compound & space group & system & functional & remark & result & expt. \\
\hline
B$_{2}$NP & Pmc2$_{1}$, No. 26 & - & PET-OMat-S (machine-learned potential) & - & volume 8.7 Å³/atom & - \\
zinc-blende GaP & - & - & GGA-PBE & - & volume 20.8 Å³/atom & volume 20.24 Å³/atom (diffraction) \\
D022 NbAl$_{3}$ & I4/mmm, No. 139 & - & GGA-PBE & - & volume 16.0 Å³/atom & - \\
L11 PtCu & R-3m, No. 166 & - & LDA & - & density of states within about 0.2 eV of the Fermi level 0.430 states/eV per atom; mean Fermi velocity 7.351 10⁵ m/s & - \\
anti-NiAs-type NbN & - & pressurized to 4 GPa & revPBE & - & volume 10.7 Å³/atom & NbN (P63/mmc) at ambient pressure: volume 10.55 Å³/atom (diffraction) \\
rock-salt ZrC & - & +3% biaxial strain parallel to (001), zero out-of-plane strain & r²SCAN & - & resistivity times mean free path, ρλ (along c) 33.94 10⁻¹⁶ Ω m²; energy relative to the unstrained cell 38.65 meV/atom; mean in-plane stress, positive in tension 14.56 GPa & - \\
NbRuRhAl & P4mm, No. 99 & - & GGA-PBE & doubtful: it includes the strain energy of another functional's geometry & energy of formation -0.61 eV/atom & - \\
Al$_{3}$PAs$_{2}$ & I-4m2, No. 119 & - & GGA-PBE & - & hole mass (harmonic mean over directions) 0.267 m_e & - \\